crystal & space group & observed & theory & V/N [Å³/atom] \\
\hline
hexagonal lithium phosphide & #194 & volume = 14.63 Å³/atom (167 K, diffraction) & r²SCAN & 14.6 \\